Simulation summary

trigonal PdBi2 [P31m] | MACE-MPA-0 (machine-learned potential) | formation energy -0.22 eV atom⁻¹
rhombohedral RbFeP3O9 [R3] | PBE+U | cell length a 10.58 Å | cell length c 7.221 Å
trigonal LiCrAsCl [P3m1] | DFT (PBE) | hole effective mass m_h* harmonically averaged over directions 1.786 m_e | highest spin moment of any atom 2.884 μB
rock-salt InN [Fm-3m] | DFT (PBE) | average volume per atom 13.0 Å^3/atom; vs experimental value: InN (P63mc): volume = 15.39 Å³/atom (diffraction)
PtAg3 [Pm-3m] | AM05 | average volume per atom 16.1 Å^3/atom
beta-tungsten disilicide, -2% biaxial strain in the (11-20) plane | DFT (PBEsol) | lowest optical phonon frequency at Γ (imaginary shown as negative) 158.7 1/cm
ScPb2NbO6 [Pmm2], -1.5% biaxial strain in the (010) plane | r2SCAN meta-GGA (remark: doubtful) | m_e* 1.06 m_e
orthorhombic ordered AlP0.8As0.2 [Imm2], -2% uniaxial strain along [100] | WC | average volume per atom 21.0 Å^3/atom
rhombohedral ScZnGaO4 [R3m], on the lattice of ScZnAlO4 | DFT (PBEsol) | average nearest-neighbor distance 1.933 Å | average Ga-site bond length (5 nearest neighbors) 1.891 Å
orthorhombic K2AgBi [Cmcm] | DFT (PBE) | average volume per atom 37.0 Å^3/atom; vs experimental value: K2AgBi (C2221): volume = 35.01 Å³/atom (diffraction)
BAs, sheet | WC | average in-plane Young's modulus Y_2D 111.5 N/m
trigonal Ni4Cu3Al7 [P3m1] | DFT-LDA | electronic DOS in a window of about ±0.4 eV centered on the Fermi energy 0.689 states/eV per atom | spin polarisation in the vicinity of the Fermi level -25.56 % | highest spin moment of any atom 0.590 μB